At the r2SCAN level, InAuSb (#38) shows a computed energy band gap of 0.00 eV.

According to PBEsol, the (10-10) surface of NbReSi (P-62m) (17.7 Å film) has a DOS within ~0.2 eV of E_F of 0.566 states/eV per atom.

According to B3LYP, neutral Sc_In in InScN2 (#166) (28-atom host supercell) has a computed largest energy gap near the Fermi level of 3.328 eV and a computed HOMO-LUMO gap of 3.328 eV.

According to r2SCAN, SiGeC2 (P-4m2) has a cell parameter a of 3.157 Å and a lattice parameter c of 8.916 Å.

At the PBEsol level, ZnP2 (#98) shows an average volume per atom of 18.0 Å^3/atom. Experiment gives ZnP2 (P43212) a volume of 19.82 Å³/atom (diffraction).

According to PBE, GeSiO4 (#82) has a cell parameter a of 5.027 Å and a lattice parameter c of 7.497 Å.

At the LDA level, a two-dimensional (2D) nanosheet of MoWSe4 (#51) (4L) shows an ionization potential (IP) of 5.15 eV.

At the PBEsol level, the (10-10) surface of In2BiTe3 (P-3m1) (11.5 Å film) shows a nearest-neighbor distance averaged over all atoms of 2.992 Å, a slab thickness d between the centres of the outermost atoms of 10.02 Å and a minimum nearest-neighbour distance of 2.899 Å.

At the PBE+D3(BJ) level, the (0001) surface of trigonal Te (P3121) (9.9 Å film) shows a WF of 4.46 eV. Experimentally, Te (P3121) has a work function of 4.8 eV (approximate value).

At the HSE06+D3(BJ) level, a neutral Mg vacancy in MgZnO2 (C2/m) (48-atom cell) (remark: doubtful) shows a total spin magnetic moment of the cell of 2 μ_B.

At the PBE level, RbNaH2O2 (Pm) shows a low-frequency dielectric constant of 11.7.

According to PBEsol, a (10-10)-oriented surface of 2H-GaSb (slab thickness = 7.5 Å) has an EA of 4.07 eV. In experiments on GaSb (cubic, F-43m), the electron affinity is 4.06 eV (300 K).

At the PET-MAD-S 1.6 (machine-learned potential) level, AlInCTe (#160) (remark: without LO-TO splitting) shows a highest optical phonon frequency at Γ of 701 cm⁻¹.

According to LDA, a (001)-oriented surface of B20 MnGe (slab thickness = 9.5 Å) (remark: doubtful: it includes the strain energy of another functional's geometry) has a surface energy σ of 1.86 J m⁻².

According to HSE06@PBE, the (010) surface of Ge3STe2 (Cm) (4.0 Å film) has an ionization potential (IP) of 4.90 eV.

According to PBEsol, In_Cd (site 2 of 3) in Cd3Mg3SeTe5 (#156) (11.1% In-doped) (remark: doubtful) has a total spin magnetic moment of the cell of 0.331 μ_B and a largest single-site spin moment (m_max) of 0.051 μ_B.

According to LDA, Al2ScYO6 (#146) has a computed energy band gap of 4.51 eV.

According to PBE+D3(BJ), MgGaAlS4 (#160) has a cell parameter a of 3.688 Å, a lattice parameter c of 35.43 Å, a density ρ of 2.975 g cm⁻³, a nearest-neighbor distance averaged over all atoms of 2.339 Å and a mean interlayer distance of 11.81 Å.

At the revPBE level, Zn3Hg2CdSe3Te3 (#157) shows a polycrystalline shear modulus in the Voigt-Reuss-Hill approximation of 14.04 GPa, a Hill-averaged Young's modulus of 37.49 GPa, a highest Γ-point phonon frequency of the simulation cell of 179.7 cm⁻¹, a Hill-averaged Poisson ratio of 0.335, a v_L (polycrystal) of 3.112 km/s and a speed of sound (shear waves, polycrystal) of 1.548 km/s.

According to r2SCAN, a (100)-oriented surface of Ga2In3As5 (#44) (slab thickness = 8.4 Å) has a nearest-neighbor distance averaged over all atoms of 2.514 Å, a slab thickness d between the centres of the outermost atoms of 7.124 Å and a minimum nearest-neighbour distance of 2.426 Å.

At the r2SCAN level, Nb4InC3 (P63/mmc) shows a DOS within ~0.4 eV of E_F of 0.276 states/eV per atom.

At the PBEsol level, a (010)-oriented surface of demicheleite-(I) (BiSI) (slab thickness = 4.2 Å) shows a computed direct band gap of 2.289 eV. In experiments on bulk BiSI (Pnma), the smallest direct gap is 1.63 eV (room-temperature photoluminescence peak).

At the PBE+D3(BJ) level, a two-dimensional (2D) nanosheet of SnZrS2Se2 (#8) (1 monolayer) shows a nearest-neighbor distance averaged over all atoms of 2.591 Å, a vertical distance between the top and bottom atoms of 3.229 Å, a cell parameter a of 3.686 Å and a unit-cell parameter b of 6.544 Å.

According to PBE, a (001) surface slab of WZnO4 (thickness ≈ 7 Å, S substituted for the outermost O) has an EA of 4.89 eV.

At the PBE+D3(BJ) level, N_S in MoTiS2Se2 (#187) (site fraction 1/8) shows a DOS within ~0.4 eV of E_F of 0.246 states/eV per atom.

According to LDA, the (100) surface of Pd4S (P-421c) (7.6 Å film) has a nearest-neighbor distance averaged over all atoms of 2.265 Å, a slab thickness d between the centres of the outermost atoms of 6.609 Å and a minimum nearest-neighbour distance of 2.219 Å.

According to GLLB-SC, a (11-20)-oriented surface of SrCaF4 (#166) (slab thickness = 5.9 Å) has a computed direct band gap of 12.51 eV.

According to r2SCAN, Y3InGa2N6 (Cm) has a density ρ of 6.575 g cm⁻³, a nearest-neighbor distance averaged over all atoms of 2.198 Å, a cell parameter a of 16.79 Å, a unit-cell parameter b of 3.279 Å, a lattice parameter c of 5.835 Å and a lattice parameter β (conventional cell) of 107.9 deg.

At the HSE06@PBE level, a (10-10)-oriented surface of wurtzite SiC (8.0 Å layer with hydrogen surface passivation) shows an EA of 1.58 eV.

According to PET-MAD-S 1.6 (machine-learned potential), GaTe (#140) has an average volume per atom of 29.0 Å^3/atom. In experiments on GaTe (C2/m), the volume is 29.94 Å³/atom (diffraction).

At the r2SCAN+D3(BJ) level, ZrHf4Se10 (#12) shows a cell parameter a of 6.498 Å, a unit-cell parameter b of 18.76 Å, a lattice parameter c of 6.193 Å, a density ρ of 7.016 g cm⁻³, a nearest-neighbor distance averaged over all atoms of 2.663 Å and a lattice parameter β (conventional cell) of 90.00 deg.

At the LDA level, a two-dimensional (2D) nanosheet of HgMgI4 (#11) (2L) (remark: doubtful) shows a hole eff. mass (directional harmonic avg.) of 0.980 m0.